Relaxed structures from a DFT study of Au on In's site in InN (P63mc)

They can include metastable forms and reference structures, such as a clean host or a free molecule. Learned potentials proposed many of the starting structures, and made any amorphous part.

A periodic cell (AuIn69N70, atomic moments summing to 1.6 μB), relaxed in r2SCAN with forces of up to 0.13 eV/Å left:
140
Lattice="10.6423 6.1444 -5.7219 3.5474 12.2887 5.7219 12.4161 -3.0722 5.7219" pbc="T T T"
N 8.874 5.117 -3.561
N 12.423 5.098 -3.556
N 10.646 8.205 -3.559
In 7.096 4.096 -2.875
In 10.644 4.088 -2.867
In 8.863 7.17 -2.906
In 12.423 7.154 -2.906
N 1.885 0.891 -0.721
N 7.09 4.096 -0.705
N 10.642 4.094 -0.7
N 14.195 4.092 -0.695
N 17.753 4.106 -0.697
N 8.868 7.169 -0.728
N 12.407 7.165 -0.728
N 15.952 7.165 -0.705
N 10.636 10.24 -0.726
N 14.182 10.237 -0.708
N 12.411 13.309 -0.706
In 3.56 2.034 -0.01
In 7.104 2.047 -0.014
In 10.647 2.046 -0.008
In 14.193 2.045 -0.001
In 5.311 5.114 -0.016
In 8.867 5.123 -0.022
In 12.416 5.121 -0.018
In 15.968 5.119 -0.009
In 19.525 5.152 -0.003
In 7.095 8.187 -0.022
In 10.639 8.193 -0.028
In 14.177 8.189 -0.022
In 17.715 8.2 -0.012
In 8.869 11.266 -0.018
In 12.408 11.26 -0.021
In 15.954 11.262 -0.016
In 14.187 14.321 -0.012
N 8.865 5.12 2.148
N 7.095 8.184 2.147
N 10.641 8.191 2.145
N 14.182 8.191 2.15
N 5.328 -1.03 2.159
N 3.553 2.044 2.157
N 7.094 2.049 2.157
N 10.64 2.049 2.159
N 14.18 2.04 2.172
N 17.736 2.048 2.162
N 1.773 5.127 2.157
N 5.314 5.117 2.154
N 12.413 5.122 2.153
N 15.957 5.118 2.161
N 19.502 5.129 2.161
N 17.725 8.195 2.16
N 21.263 8.212 2.169
N 8.871 11.262 2.153
N 12.413 11.263 2.151
N 15.96 11.264 2.156
N 19.506 11.27 2.162
N 10.645 14.338 2.159
N 14.19 14.332 2.158
N 17.741 14.33 2.16
In 5.324 1.019 2.846
In 8.867 1.028 2.85
In 3.541 4.093 2.844
In 7.091 4.098 2.843
In 10.638 4.098 2.848
In 17.733 4.097 2.85
In 5.32 7.165 2.842
In 8.87 7.166 2.844
In 12.412 7.168 2.849
In 15.953 7.167 2.847
In 23.045 7.19 2.817
In 7.099 10.232 2.844
In 10.643 10.237 2.846
In 14.186 10.239 2.843
In 17.734 10.242 2.849
In 8.873 13.309 2.849
In 12.417 13.309 2.849
In 15.965 13.311 2.848
In 12.403 1.015 2.871
In 15.961 1.021 2.85
In 14.182 4.092 2.851
In 19.5 7.174 2.855
In 21.282 10.256 2.858
In 19.515 13.315 2.858
In 17.749 16.375 2.857
N 10.635 -2.035 5.022
N 8.842 1.042 5.018
N 15.949 1.012 5.021
N 12.344 1.105 5.037
N 7.086 4.101 5.015
N 10.627 4.124 5.016
N 14.181 4.091 5.021
N 17.732 4.092 5.019
N 5.32 7.163 5.014
N 8.877 7.165 5.013
N 12.419 7.171 5.019
N 15.958 7.165 5.017
N 19.51 7.167 5.021
N 3.552 10.22 5.016
N 7.125 10.199 5.011
N 10.653 10.236 5.018
N 14.194 10.241 5.015
N 17.743 10.239 5.019
N 21.29 10.249 5.026
N 8.889 13.304 5.018
N 12.424 13.31 5.018
N 15.969 13.315 5.018
N 19.52 13.318 5.029
N 23.08 13.332 5.027
Au 12.593 -1 5.623
In 14.174 2.035 5.712
In 10.592 2.082 5.725
In 8.857 5.128 5.712
In 12.41 5.122 5.711
In 15.957 5.115 5.706
In 7.103 8.169 5.709
In 10.645 8.19 5.714
In 14.19 8.195 5.713
In 17.734 8.188 5.704
In 5.342 11.191 5.723
In 8.873 11.255 5.707
In 12.421 11.263 5.712
In 15.97 11.265 5.701
In 19.514 11.267 5.714
In 23.066 11.275 5.712
In 21.297 14.345 5.714
In 24.871 14.348 5.719
N 12.415 5.13 7.883
N 15.961 5.119 7.877
N 10.647 8.194 7.886
N 14.197 8.205 7.887
N 17.74 8.177 7.87
N 12.43 11.266 7.885
N 15.982 11.268 7.869
N 19.514 11.261 7.884
In 14.187 4.1 8.568
In 12.425 7.178 8.578
In 15.967 7.165 8.568
In 10.655 10.243 8.575
In 17.744 10.222 8.569
In 14.218 10.257 8.573

A periodic cell (AuIn69N70, charge +2), relaxed in r2SCAN with forces of up to 0.56 eV/Å left:
140
Lattice="10.6423 6.1444 -5.7219 3.5474 12.2887 5.7219 12.4161 -3.0722 5.7219" pbc="T T T"
N 11.087 7.972 -4.472
N 8.865 5.109 -3.577
N 12.429 5.121 -3.618
N 10.674 8.161 -3.372
In 7.069 4.054 -2.885
In 10.656 4.107 -2.88
In 8.572 7.027 -2.766
In 12.768 6.972 -2.679
N 7.094 4.101 -0.72
N 10.636 4.11 -0.717
N 14.16 4.108 -0.739
N 17.68 4.09 -0.713
N 8.854 7.172 -0.68
N 15.939 7.182 -0.732
N 14.182 10.238 -0.712
N 10.644 10.259 -0.671
N 12.436 13.329 -0.704
N 12.432 7.161 -0.618
In 3.457 1.942 -0.086
In 7.086 2.052 -0.026
In 10.63 2.051 -0.035
In 14.2 2.058 -0.039
In 5.306 5.086 -0.02
In 8.863 5.098 0.011
In 12.402 5.079 0.043
In 15.925 5.134 -0.033
In 19.427 5.134 -0.036
In 7.055 8.199 0.019
In 10.636 8.198 -0.01
In 17.712 8.21 -0.023
In 8.833 11.27 0.023
In 12.449 11.289 0.019
In 15.954 11.277 -0.011
In 14.213 14.374 -0.01
In 14.218 8.224 0.051
N 5.319 -1.022 2.147
N 3.566 2.039 2.104
N 7.119 2.068 2.14
N 10.634 2.065 2.133
N 14.219 2.074 2.129
N 5.306 5.114 2.146
N 15.936 5.142 2.139
N 19.46 5.141 2.142
N 10.639 8.195 2.144
N 17.725 8.2 2.146
N 21.243 8.21 2.149
N 19.484 11.273 2.147
N 10.636 14.317 2.143
N 17.73 14.312 2.149
N 17.737 2.047 2.155
N 1.788 5.13 2.152
N 8.86 5.131 2.164
N 12.406 5.117 2.189
N 7.085 8.194 2.17
N 14.186 8.203 2.198
N 8.865 11.256 2.173
N 12.42 11.267 2.172
N 15.948 11.268 2.156
N 14.191 14.356 2.157
In 5.381 1.028 2.817
In 8.879 1.028 2.834
In 15.959 1.016 2.838
In 12.433 1.068 2.764
In 3.553 4.08 2.847
In 7.087 4.107 2.848
In 17.664 4.09 2.842
In 17.719 10.247 2.845
In 12.419 13.32 2.842
In 19.509 13.312 2.849
In 17.759 16.339 2.812
In 10.626 4.099 2.861
In 14.185 4.104 2.863
In 5.319 7.158 2.853
In 8.866 7.178 2.852
In 12.406 7.171 2.857
In 15.964 7.176 2.864
In 19.475 7.183 2.867
In 7.091 10.239 2.863
In 10.645 10.239 2.85
In 14.19 10.252 2.883
In 21.246 10.292 2.852
In 8.866 13.303 2.851
In 15.954 13.308 2.856
In 23.039 7.5 2.965
N 10.462 -2.155 4.938
N 12.423 1.246 4.935
N 8.84 1.04 5.01
N 15.943 0.951 5.02
N 7.077 4.11 5.013
N 10.616 4.143 5.024
N 14.206 4.114 5.03
N 17.728 4.071 5.011
N 5.313 7.174 5.016
N 8.858 7.194 5.014
N 12.41 7.166 5.02
N 15.979 7.176 5.027
N 19.497 7.163 5.029
N 10.647 10.234 5.012
N 17.74 10.244 5.009
N 21.273 10.228 5.019
N 3.602 10.3 5.028
N 7.091 10.252 5.027
N 8.865 13.309 5.017
N 12.407 13.32 5.005
N 15.963 13.313 5.03
N 19.513 13.304 5.018
N 23.051 13.293 5.017
N 14.197 10.247 5.051
Au 11.859 -0.695 5.293
In 5.366 11.41 5.638
In 10.588 2.108 5.695
In 14.232 2.067 5.699
In 12.414 5.121 5.71
In 15.975 5.135 5.714
In 8.84 5.152 5.701
In 7.08 8.204 5.702
In 10.641 8.192 5.712
In 14.188 8.182 5.694
In 17.733 8.217 5.73
In 23.053 11.249 5.697
In 8.88 11.258 5.698
In 12.408 11.274 5.694
In 15.982 11.263 5.723
In 19.499 11.263 5.721
In 21.283 14.333 5.7
In 24.834 14.297 5.691
N 12.411 5.105 7.884
N 15.984 5.139 7.882
N 10.64 8.188 7.881
N 14.189 8.162 7.861
N 17.745 8.221 7.903
N 12.4 11.274 7.863
N 15.993 11.255 7.913
N 19.498 11.252 7.896
In 14.166 10.215 8.486
In 14.218 4.143 8.571
In 12.411 7.163 8.567
In 15.975 7.186 8.57
In 10.639 10.235 8.561
In 17.752 10.24 8.689

A periodic cell (AuIn69N70, charge +1, atomic moments summing to 2.3 μB), relaxed in r2SCAN:
140
Lattice="10.6423 6.1444 -5.7219 3.5474 12.2887 5.7219 12.4161 -3.0722 5.7219" pbc="T T T"
N 8.869 5.116 -3.563
N 12.416 5.114 -3.565
N 10.642 8.192 -3.555
In 7.09 4.093 -2.872
In 10.643 4.092 -2.867
In 8.845 7.155 -2.878
In 12.44 7.154 -2.882
N 1.784 1.019 -0.709
N 7.098 4.097 -0.704
N 10.644 4.094 -0.7
N 14.194 4.096 -0.704
N 17.746 4.097 -0.704
N 8.871 7.17 -0.713
N 12.413 7.169 -0.716
N 15.963 7.168 -0.706
N 10.641 10.237 -0.715
N 14.19 10.241 -0.701
N 12.415 13.312 -0.705
In 7.093 2.049 -0.015
In 10.641 2.046 -0.015
In 14.19 2.048 -0.016
In 3.56 2.07 -0.002
In 5.329 5.126 -0.012
In 8.872 5.12 -0.013
In 12.418 5.12 -0.016
In 15.965 5.122 -0.013
In 19.499 5.142 -0.002
In 7.096 8.195 -0.014
In 10.643 8.192 -0.012
In 14.188 8.192 -0.016
In 17.732 8.196 -0.013
In 8.869 11.267 -0.016
In 12.415 11.264 -0.015
In 15.965 11.266 -0.013
In 14.19 14.33 -0.013
N 5.323 -1.024 2.157
N 7.095 2.049 2.154
N 10.644 2.046 2.161
N 14.187 2.046 2.159
N 17.738 2.049 2.156
N 3.552 2.052 2.157
N 1.778 5.123 2.157
N 5.321 5.121 2.156
N 8.869 5.121 2.156
N 12.415 5.122 2.153
N 15.961 5.119 2.157
N 19.507 5.124 2.158
N 7.095 8.194 2.156
N 10.642 8.193 2.154
N 14.187 8.19 2.153
N 17.736 8.19 2.156
N 21.28 8.196 2.157
N 8.868 11.264 2.154
N 12.412 11.265 2.153
N 15.962 11.265 2.158
N 19.511 11.265 2.155
N 10.639 14.336 2.158
N 14.187 14.338 2.156
N 17.737 14.337 2.154
In 5.326 1.022 2.848
In 8.866 1.025 2.842
In 12.415 1.012 2.821
In 15.965 1.026 2.842
In 7.095 4.097 2.845
In 10.643 4.096 2.844
In 14.186 4.096 2.843
In 17.731 4.095 2.849
In 5.321 7.169 2.845
In 8.869 7.169 2.848
In 12.415 7.169 2.847
In 15.96 7.168 2.845
In 23.058 7.196 2.842
In 7.095 10.242 2.843
In 10.641 10.24 2.847
In 14.186 10.239 2.84
In 17.737 10.24 2.843
In 21.284 10.248 2.849
In 8.865 13.311 2.843
In 12.414 13.312 2.846
In 15.962 13.314 2.843
In 19.51 13.313 2.846
In 17.743 16.381 2.849
In 3.552 4.099 2.855
In 19.507 7.172 2.854
N 10.632 -2.054 5.013
N 8.865 1.026 5.013
N 12.417 1.037 5.012
N 15.97 1.028 5.013
N 7.095 4.096 5.016
N 10.646 4.09 5.016
N 14.184 4.088 5.015
N 17.739 4.098 5.018
N 5.321 7.169 5.015
N 8.868 7.168 5.017
N 12.414 7.166 5.018
N 15.961 7.166 5.017
N 19.51 7.171 5.021
N 3.548 10.236 5.012
N 7.091 10.247 5.015
N 10.639 10.24 5.018
N 14.185 10.238 5.011
N 17.74 10.239 5.014
N 21.287 10.245 5.019
N 8.859 13.312 5.015
N 12.412 13.312 5.018
N 15.963 13.317 5.014
N 19.513 13.315 5.018
N 23.064 13.321 5.018
Au 12.415 -1.024 5.707
In 14.215 2.049 5.72
In 10.618 2.05 5.718
In 8.867 5.12 5.707
In 12.415 5.121 5.711
In 15.962 5.118 5.706
In 7.093 8.192 5.707
In 10.642 8.192 5.71
In 14.188 8.192 5.704
In 17.733 8.193 5.706
In 5.31 11.242 5.718
In 8.868 11.264 5.71
In 12.414 11.263 5.704
In 15.962 11.264 5.681
In 19.51 11.266 5.705
In 23.061 11.266 5.71
In 21.286 14.338 5.709
In 24.845 14.316 5.72
N 12.416 5.123 7.88
N 15.963 5.12 7.875
N 10.642 8.193 7.88
N 14.19 8.196 7.88
N 17.735 8.196 7.882
N 12.419 11.264 7.88
N 15.963 11.265 7.854
N 19.506 11.265 7.881
In 14.2 10.247 8.543
In 17.726 10.247 8.543
In 14.19 4.102 8.57
In 12.415 7.172 8.568
In 15.962 7.166 8.563
In 10.644 10.239 8.567

A periodic cell (AuIn35N36, charge +2), relaxed in r2SCAN with forces of up to 0.18 eV/Å left:
72
Lattice="10.6423 0 0 5.3212 9.2165 0 0 0 11.4437" pbc="T T T"
In 8.832 5.167 0.007
In 12.46 5.153 0.004
N 3.551 2.069 2.126
N 7.118 2.074 2.121
N 10.66 2.197 2.069
N 5.325 5.125 2.142
N 12.445 5.178 2.15
N 7.092 8.223 2.126
N 10.655 8.221 2.144
N 14.218 8.235 2.123
N 8.847 5.182 2.155
In 1.787 1.045 2.8
In 5.335 1.05 2.825
In 8.875 1.053 2.816
In 3.549 4.115 2.847
In 7.102 4.12 2.847
In 10.642 4.227 2.841
In 5.332 7.175 2.825
In 8.873 7.222 2.848
In 12.435 7.222 2.844
N 1.772 1.048 4.963
N 8.9 1.05 4.976
N 5.336 1.054 4.995
N 3.55 4.112 5.014
N 7.115 4.113 5.015
N 10.654 4.133 4.995
N 5.336 7.175 4.988
N 8.882 7.194 5.013
N 12.432 7.195 5.011
In 3.556 2.063 5.683
In 7.114 2.066 5.685
In 10.663 2.092 5.676
In 5.332 5.13 5.686
In 8.882 5.147 5.703
In 12.427 5.146 5.704
In 7.098 8.209 5.671
In 10.656 8.223 5.69
In 14.216 8.206 5.673
N 10.658 2.054 7.84
N 7.095 8.175 7.841
N 14.204 8.176 7.848
N 3.543 2.035 7.867
N 7.116 2.039 7.872
N 5.323 5.1 7.855
N 8.891 5.113 7.887
N 12.401 5.113 7.89
N 10.65 8.201 7.859
In 1.768 1 8.51
In 5.33 1.025 8.542
In 8.901 1.008 8.482
In 3.547 4.091 8.542
In 7.102 4.098 8.543
In 5.331 7.144 8.538
In 8.881 7.175 8.537
In 12.415 7.175 8.536
In 10.645 4.072 8.585
N 1.703 0.983 10.707
N 5.338 1.043 10.724
N 8.984 1.008 10.687
N 3.534 4.084 10.714
N 7.117 4.093 10.713
N 5.335 7.122 10.71
N 8.892 7.19 10.708
N 12.426 7.191 10.713
N 10.627 4.096 10.834
In 3.532 2.056 11.414
In 7.139 2.067 11.408
Au 10.64 2.066 11.422
In 5.326 5.082 11.421
In 7.088 8.144 11.411
In 14.235 8.149 11.411
In 10.653 8.209 11.426

A periodic cell (AuIn35N36, charge +2), relaxed in HSE06 with forces of up to 0.28 eV/Å left:
72
Lattice="10.6423 0 0 5.3212 9.2165 0 0 0 11.4437" pbc="T T T"
N 11.127 1.813 1.142
N 3.574 2.026 2.081
N 7.106 2.052 2.109
N 5.336 5.108 2.126
N 8.863 5.109 2.108
N 12.457 5.09 2.123
N 7.125 8.181 2.068
N 10.679 8.168 2.123
N 14.237 8.171 2.123
N 10.732 1.987 2.197
In 5.345 1.007 2.799
In 3.585 4.065 2.83
In 7.096 4.091 2.833
In 5.367 7.146 2.824
In 12.456 7.145 2.808
In 8.89 7.157 2.797
In 2.16 0.797 3.023
In 8.582 0.845 2.958
In 10.65 4.444 2.956
N 5.339 1.012 4.966
N 8.887 1.009 5.025
N 3.583 4.069 4.989
N 7.117 4.087 4.984
N 10.666 4.098 5.023
N 5.366 7.156 4.982
N 8.892 7.167 4.964
N 12.448 7.156 4.965
N 1.823 0.998 5.064
In 10.677 2.036 5.689
In 3.605 2.053 5.75
In 7.087 2.06 5.704
In 5.347 5.11 5.692
In 8.857 5.13 5.704
In 12.485 5.122 5.698
In 7.121 8.145 5.75
In 14.23 8.14 5.696
In 10.675 8.179 5.677
N 7.092 2.038 7.845
N 10.679 2.025 7.847
N 8.868 5.121 7.844
N 12.467 5.112 7.836
N 14.22 8.143 7.834
N 10.671 8.169 7.84
N 3.555 2.022 7.895
N 5.339 5.103 7.858
N 7.115 8.187 7.893
In 5.338 0.99 8.549
In 8.858 0.975 8.461
In 7.11 4.081 8.546
In 10.672 4.127 8.467
In 12.441 7.15 8.546
In 1.79 1.004 8.63
In 3.574 4.078 8.555
In 5.345 7.144 8.557
In 8.901 7.162 8.552
N 8.717 0.884 10.619
N 10.676 4.328 10.621
N 5.305 0.994 10.715
N 3.565 4.027 10.73
N 7.093 4.091 10.716
N 12.461 7.148 10.715
N 5.388 7.18 10.732
N 8.882 7.201 10.715
Au 10.051 2.403 10.881
In 3.49 1.951 11.328
In 7.146 8.304 11.317
In 7.06 2.036 11.367
In 5.336 5.109 11.4
In 12.469 5.113 11.381
In 8.847 5.167 11.37
In 10.684 8.165 11.386
In 14.231 8.153 11.383

A periodic cell (AuIn35N36, charge +1, net moment 3 μB), relaxed in HSE06:
72
Lattice="10.6423 0 0 5.3212 9.2165 0 0 0 11.4437" pbc="T T T"
N 8.862 5.12 2.146
N 12.422 5.119 2.148
N 7.094 8.182 2.147
N 14.189 8.18 2.149
N 10.64 2.041 2.151
N 3.552 2.05 2.151
N 7.086 2.051 2.15
N 5.32 5.118 2.15
N 10.642 8.19 2.151
In 1.801 1.004 2.827
In 5.319 1.018 2.849
In 8.835 1.003 2.83
In 10.64 4.124 2.829
In 8.87 7.166 2.846
In 12.411 7.165 2.847
In 3.55 4.097 2.853
In 7.09 4.098 2.851
In 5.321 7.162 2.852
N 1.777 1.026 4.992
N 5.324 1.026 5.015
N 8.87 1.025 4.994
N 3.552 4.099 5.017
N 7.099 4.099 5.016
N 10.645 4.098 4.994
N 5.326 7.171 5.016
N 8.873 7.171 5.013
N 12.42 7.17 5.013
In 10.645 2.049 5.674
In 3.551 2.052 5.697
In 7.097 2.052 5.698
In 5.325 5.123 5.703
In 8.872 5.124 5.698
In 12.42 5.122 5.697
In 7.099 8.194 5.698
In 10.646 8.195 5.703
In 14.193 8.193 5.697
N 10.637 2.042 7.843
N 3.54 2.044 7.873
N 7.093 2.044 7.874
N 5.319 5.117 7.872
N 8.868 5.115 7.874
N 12.41 5.114 7.872
N 7.092 8.193 7.874
N 10.64 8.19 7.873
N 14.186 8.19 7.872
In 1.76 1.028 8.528
In 8.872 1.024 8.528
In 10.639 4.08 8.525
In 5.316 1.02 8.553
In 3.546 4.095 8.554
In 7.09 4.095 8.555
In 5.318 7.164 8.554
In 8.868 7.166 8.556
In 12.41 7.165 8.553
N 1.789 1.028 10.727
N 5.321 1.028 10.731
N 8.85 1.017 10.726
N 3.558 4.103 10.726
N 7.096 4.102 10.726
N 10.65 4.109 10.719
N 5.325 7.169 10.726
N 8.874 7.172 10.729
N 12.418 7.168 10.731
Au 10.637 2.047 11.414
In 3.566 2.081 11.44
In 7.08 2.079 11.439
In 5.328 5.126 11.427
In 8.848 5.128 11.433
In 12.449 5.122 11.437
In 7.09 8.17 11.434
In 10.644 8.195 11.43
In 14.204 8.167 11.437

A periodic cell (AuIn35N36, net moment 2 μB), relaxed in HSE06 with forces of up to 0.21 eV/Å left:
72
Lattice="10.6423 0 0 5.3212 9.2165 0 0 0 11.4437" pbc="T T T"
In 8.837 5.139 0.006
N 3.553 2.045 2.155
N 7.093 2.056 2.161
N 10.647 2.068 2.178
N 5.31 5.115 2.16
N 8.849 5.131 2.172
N 12.418 5.13 2.162
N 7.092 8.178 2.166
N 10.645 8.193 2.156
N 14.194 8.193 2.159
In 1.786 1.011 2.823
In 5.325 1.022 2.848
In 8.862 1.026 2.824
In 10.633 4.125 2.83
In 3.538 4.091 2.852
In 7.084 4.1 2.86
In 5.317 7.161 2.854
In 8.873 7.174 2.857
In 12.418 7.174 2.852
N 1.78 1.025 4.998
N 5.33 1.028 5.019
N 8.879 1.032 5.002
N 3.546 4.097 5.022
N 7.095 4.102 5.027
N 10.645 4.106 5.006
N 5.323 7.167 5.02
N 8.879 7.174 5.023
N 12.424 7.174 5.023
In 3.553 2.049 5.706
In 7.104 2.053 5.707
In 10.655 2.058 5.692
In 5.318 5.121 5.715
In 8.872 5.125 5.71
In 12.416 5.125 5.714
In 7.099 8.193 5.7
In 10.65 8.198 5.715
In 14.197 8.201 5.706
N 3.552 2.038 7.877
N 7.107 2.044 7.88
N 10.66 2.051 7.863
N 5.312 5.11 7.883
N 8.865 5.115 7.877
N 12.407 5.117 7.887
N 7.094 8.174 7.863
N 10.646 8.19 7.884
N 14.195 8.197 7.878
In 1.779 1.002 8.565
In 5.331 1.022 8.573
In 8.895 1.033 8.556
In 3.537 4.086 8.57
In 7.091 4.095 8.569
In 10.631 4.091 8.588
In 5.322 7.16 8.566
In 8.871 7.163 8.574
In 12.421 7.169 8.575
N 1.864 0.909 10.717
N 5.357 1.032 10.745
N 8.864 1.02 10.732
N 3.531 4.082 10.742
N 7.081 4.107 10.739
N 5.325 7.148 10.737
N 8.888 7.168 10.738
N 12.441 7.181 10.746
N 10.594 4.193 10.758
In 3.555 2.033 11.43
In 7.118 2.079 11.442
Au 10.804 2.106 11.362
In 5.302 5.108 11.433
In 12.413 5.125 11.44
In 7.103 8.146 11.441
In 10.653 8.194 11.427
In 14.225 8.193 11.44

A periodic cell (AuIn35N36, charge -2), relaxed in HSE06:
72
Lattice="10.6423 0 0 5.3212 9.2165 0 0 0 11.4437" pbc="T T T"
Au 10.681 2.61 0.401
N 10.646 8.187 2.146
N 14.19 8.161 2.148
N 3.559 2.038 2.156
N 7.09 2.038 2.153
N 5.325 5.106 2.153
N 8.865 5.124 2.166
N 12.428 5.128 2.165
N 7.102 8.161 2.15
N 10.648 1.959 2.432
In 1.808 0.981 2.847
In 5.324 1.018 2.833
In 8.843 0.983 2.84
In 3.546 4.082 2.831
In 7.102 4.081 2.831
In 10.647 4.073 2.829
In 5.324 7.159 2.833
In 8.874 7.161 2.833
In 12.417 7.163 2.833
N 1.812 1 5.029
N 5.329 1.016 5.009
N 8.849 1 5.024
N 3.561 4.089 5.004
N 7.099 4.088 5.004
N 10.652 4.106 5.022
N 5.329 7.16 5.009
N 8.881 7.17 5.007
N 12.419 7.172 5.008
In 10.651 2.028 5.643
In 3.56 2.042 5.717
In 7.1 2.041 5.714
In 5.33 5.115 5.704
In 8.873 5.121 5.688
In 12.43 5.122 5.689
In 7.105 8.183 5.721
In 10.65 8.191 5.716
In 14.195 8.184 5.718
N 10.643 2.022 7.806
N 8.852 5.121 7.843
N 12.436 5.121 7.844
N 3.554 2.045 7.871
N 7.089 2.044 7.868
N 5.323 5.112 7.872
N 7.093 8.176 7.874
N 10.643 8.185 7.885
N 14.193 8.174 7.871
In 10.643 4.065 8.488
In 1.754 1.026 8.611
In 5.321 1.023 8.597
In 8.886 1.025 8.606
In 3.546 4.086 8.57
In 7.099 4.085 8.568
In 5.322 7.162 8.576
In 8.864 7.157 8.592
In 12.422 7.156 8.591
N 10.649 4.287 10.567
N 1.851 0.983 10.705
N 8.799 0.982 10.698
N 3.565 4.098 10.737
N 7.093 4.095 10.735
N 5.327 7.158 10.741
N 5.325 1.036 10.755
N 8.868 7.159 10.75
N 12.432 7.162 10.751
In 3.513 2.031 11.412
In 7.142 2.029 11.409
In 5.33 5.12 11.421
In 8.884 5.1 11.42
In 12.417 5.106 11.42
In 7.092 8.236 11.408
In 10.648 8.194 11.404
In 14.208 8.239 11.407

A periodic cell (AuIn35N36, charge -1, net moment 1 μB), relaxed in HSE06:
72
Lattice="10.6423 0 0 5.3212 9.2165 0 0 0 11.4437" pbc="T T T"
In 8.815 5.139 0.013
In 7.084 8.135 0.014
N 3.552 2.035 2.154
N 7.093 2.045 2.15
N 5.302 5.109 2.159
N 8.847 5.125 2.177
N 12.408 5.13 2.155
N 7.088 8.169 2.177
N 10.638 8.189 2.152
N 14.187 8.191 2.151
N 10.653 2.051 2.307
In 1.752 1.023 2.829
In 5.324 1.02 2.839
In 8.896 1.039 2.822
In 3.524 4.082 2.84
In 7.081 4.088 2.848
In 10.633 4.076 2.827
In 5.307 7.159 2.849
In 12.415 7.172 2.84
In 8.868 7.167 2.856
N 1.801 1.006 5.021
N 5.325 1.022 5.012
N 8.851 1.014 5.018
N 3.541 4.092 5.013
N 7.085 4.096 5.016
N 10.641 4.128 5.021
N 5.316 7.16 5.017
N 8.875 7.172 5.021
N 12.416 7.173 5.013
In 10.65 2.053 5.622
In 3.55 2.042 5.706
In 7.096 2.046 5.702
In 5.312 5.115 5.709
In 8.863 5.123 5.698
In 12.412 5.126 5.706
In 7.095 8.187 5.7
In 10.645 8.194 5.714
In 14.188 8.196 5.702
N 10.649 2.051 7.795
N 3.547 2.037 7.877
N 7.088 2.048 7.869
N 5.299 5.106 7.879
N 8.838 5.121 7.861
N 12.408 5.123 7.877
N 7.082 8.163 7.862
N 10.636 8.187 7.886
N 14.187 8.184 7.87
In 1.757 1.003 8.54
In 8.894 1.038 8.525
In 10.617 4.092 8.54
In 5.323 1.022 8.579
In 3.524 4.081 8.571
In 7.08 4.091 8.567
In 5.31 7.156 8.567
In 8.856 7.159 8.58
In 12.417 7.168 8.58
N 1.875 0.865 10.693
N 5.348 1.034 10.748
N 8.852 1.015 10.668
N 3.518 4.079 10.741
N 7.064 4.101 10.738
N 10.559 4.269 10.69
N 5.31 7.139 10.738
N 8.873 7.171 10.743
N 12.438 7.189 10.748
Au 11.004 2.259 11.07
In 3.538 2.022 11.431
In 7.143 2.063 11.428
In 5.286 5.1 11.432
In 12.389 5.129 11.431
In 10.645 8.194 11.423
In 14.225 8.228 11.428

A periodic cell (AuIn35N36), relaxed in HSE06 with forces of up to 0.11 eV/Å left:
72
Lattice="10.6423 0 0 5.3212 9.2165 0 0 0 11.4437" pbc="T T T"
In 3.547 2.019 0.005
In 12.388 5.136 0.005
In 8.78 5.152 0.019
In 7.08 8.102 0.021
N 7.123 2.052 2.131
N 10.733 2.097 2.109
N 14.208 8.212 2.131
N 3.576 2.04 2.162
N 5.303 5.109 2.153
N 8.85 5.13 2.177
N 12.425 5.146 2.162
N 7.098 8.168 2.178
N 10.647 8.193 2.15
In 1.795 1.016 2.826
In 5.354 1.024 2.838
In 8.934 1.061 2.766
In 7.082 4.093 2.846
In 10.646 4.115 2.824
In 5.313 7.157 2.846
In 12.434 7.194 2.838
In 3.533 4.086 2.856
In 8.881 7.173 2.868
N 1.787 1.016 5.005
N 5.331 1.026 5.01
N 8.894 1.038 4.964
N 3.534 4.088 5.028
N 7.086 4.101 5.011
N 10.642 4.11 5.004
N 5.321 7.159 5.011
N 8.878 7.173 5.03
N 12.424 7.175 5.011
In 3.552 2.037 5.712
In 7.112 2.049 5.679
In 10.663 2.059 5.681
In 5.309 5.114 5.708
In 8.863 5.12 5.697
In 12.408 5.129 5.712
In 7.093 8.187 5.697
In 10.652 8.198 5.709
In 14.199 8.209 5.679
N 7.083 2.043 7.849
N 3.521 2.019 7.892
N 10.642 2.046 7.855
N 5.282 5.097 7.876
N 8.837 5.113 7.867
N 12.377 5.111 7.893
N 7.074 8.166 7.866
N 10.631 8.185 7.879
N 14.179 8.184 7.85
In 8.864 1.022 8.53
In 1.745 0.984 8.575
In 5.318 1.018 8.564
In 3.508 4.073 8.568
In 7.066 4.087 8.557
In 10.593 4.088 8.576
In 5.3 7.148 8.557
In 8.855 7.159 8.564
In 12.409 7.168 8.564
N 5.341 1.031 10.738
N 8.925 1.06 10.669
N 3.488 4.063 10.74
N 7.05 4.103 10.727
N 5.305 7.131 10.728
N 8.873 7.171 10.732
N 12.432 7.184 10.736
N 1.794 0.879 10.78
N 10.525 4.185 10.779
Au 10.93 2.215 11.226
In 7.151 2.059 11.404
In 5.264 5.09 11.427
In 10.644 8.194 11.424
In 14.226 8.238 11.404
